First-principles data

Within HSE06 hybrid DFT, SnB₂VO₆ (space group R-3, rhombohedral) (ε_[0001] = -2.4%, uniaxial) (remark: doubtful: the k-points may have missed a band edge, or a crossing of bands) is found to have a calculated band gap of 2.11 eV.
Within HSE06 hybrid DFT, Cd₂Hg₃ZnSe₆ (space group Cm, monoclinic) (at 4 GPa) is found to have a calculated band gap of 0.78 eV.
IrTe₆Br₃ (space group R-3c, rhombohedral) was studied in r2SCAN+rVV10, where its calculated band gap equals 1.27 eV.
TaPtTe₅ (space group Cmcm, orthorhombic) (under biaxial strain of +3% in the (010) plane, other dimensions fixed) was studied in DFT-LDA, where its calculated band gap equals 0.00 eV.
C₁₄H₈N₂ (space group P2₁, monoclinic) (at 3 GPa) was studied in HSE06+D3(BJ) (remark: doubtful: the cell isn't fully relaxed), where its calculated band gap equals 3.00 eV.
Within HISS, PdNiGe₂ (space group P2₁/m, monoclinic) (ε_[001] = -1.2%, uniaxial) is found to have a calculated band gap of 0.00 eV.
Within GGA-PBEsol, alpha-copper gallium oxide (ε_[11-20] = +0.75%, uniaxial) is found to have a calculated band gap of 0.91 eV. In experiments on unstrained CuGaO2 (R-3m), the band gap is 2.55 eV (powder, optical absorption).
Within GGA-PBEsol, wurtzite-stannite Cu₂HgGeS₄ (space group Pmn2₁, orthorhombic) (remark: doubtful: the gap is so narrow that the bands may be crossed or inverted) is found to have a calculated band gap of 0.09 eV. In the lab, Cu2HgGeS4 (Pmn21) shows a band gap of 1.6 eV (high-temperature orthorhombic).
HfPdNiAl (space group P6₃mc, hexagonal) was studied in r2SCAN meta-GGA, where its calculated band gap equals 0.00 eV.
Within GGA-PBEsol, Mn6Te5S (space group R3) is found to have a calculated band gap of 0.00 eV.
K6ZnCdH10 (space group I-42m) (+1% biaxial strain in the (001) plane) was studied in vdW-DF-C09, where its calculated band gap equals 3.58 eV.
NiAl2 (space group Fm-3m) was studied in HSE06 hybrid DFT, where its calculated band gap equals 0.00 eV.
Within GGA-PBEsol, Co5Al (space group P-62m) is found to have a calculated band gap of 0.00 eV.
TiS₂Br₂ (space group C2/m, monoclinic) (using the ZrS₂Br₂ cell parameters) was studied in OFR2, where its calculated band gap equals 0.97 eV.
GdAuOSe (space group P4/nmm, tetragonal) was studied in r2SCANh, where its calculated band gap equals 1.33 eV.
Within GGA-PBEsol, La₂YScO₆ (space group P2₁/c, monoclinic) is found to have a calculated band gap of 4.15 eV.
Within rMGGAC, Cs₃Ag₃As₂ (space group R-3m, rhombohedral) is found to have a calculated band gap of 1.81 eV.
Sn₄SbAs₂ (space group Fmm2, orthorhombic) was studied in r2SCAN meta-GGA, where its calculated band gap equals 0.00 eV.
Within HSE06+D3(BJ), ScSbSeTe₂ (space group R3m, rhombohedral) is found to have a calculated band gap of 0.89 eV.
ZrTiTe₄ (space group P2/m, monoclinic) was studied in HSEsol, where its calculated band gap equals 0.00 eV.
rhombohedral bismuth (-2% isotropic strain within the (10-10) plane) was studied in GGA-PBEsol, where its calculated band gap equals 0.00 eV. When unstrained Bi (R-3m) is measured, the smallest direct gap is 0.01 eV (semimetal, gap at L point, approximate).
Within r2SCAN+D3(BJ), C₅H₄N₂O₃Te₂ (space group P-1, triclinic) is found to have a calculated band gap of 2.08 eV.
C14H18Au2Cl4N2 (space group C2/m) (+1.5% biaxial strain in the (001) plane) was studied in HSE06+D3, where its calculated band gap equals 2.75 eV.
C₂₄H₁₂B₂N₄S₄ (space group P-1, triclinic) (at 1 GPa) was studied in DD-r2SCANH (remark: doubtful: the k-mesh, or the interpolation on it, may be too coarse), where its calculated band gap equals 1.39 eV.
Within WC, In₅GaP₃Sb₃ (space group Pmm2, orthorhombic) is found to have a calculated band gap of 0.00 eV.
Within HSE06+D3, C₂₀H₁₄N₂ (space group P-1, triclinic) (at 2 GPa) is found to have a calculated band gap of 2.72 eV.
BaSn₃O₄ (space group P-62c, hexagonal) was studied in HSE06 hybrid DFT, where its calculated band gap equals 2.56 eV.
Zr4Pd5In (space group P4/mmm) (+2% uniaxial strain along [110]) was studied in HISS, where its calculated band gap equals 0.00 eV.
KLaTi₂O₆ (space group Amm2, orthorhombic) (using the KLaZr₂O₆ cell parameters) was studied in GGA-PBEsol, where its calculated band gap equals 2.35 eV.
Ag₃HfF₇ (space group Cm, monoclinic) was studied in r2SCAN meta-GGA, where its calculated band gap equals 1.96 eV.
Within HSE06 hybrid DFT, TiSn₂PtTe₈ (space group Cm, monoclinic) is found to have a calculated band gap of 0.00 eV.
Within HSE06 hybrid DFT, BaGa₂GeO₆ (space group R3, rhombohedral) (R3 ordering, 67% unlike pairs) is found to have a calculated band gap of 5.06 eV.